orthorhombic SnCu₂Tl₂S₄ in Ibam, orthorhombic; r2SCAN+rVV10, corrected for spin-orbit coupling; computed band gap 0.26 eV; vs lab value: band gap = 1.4 eV (powder)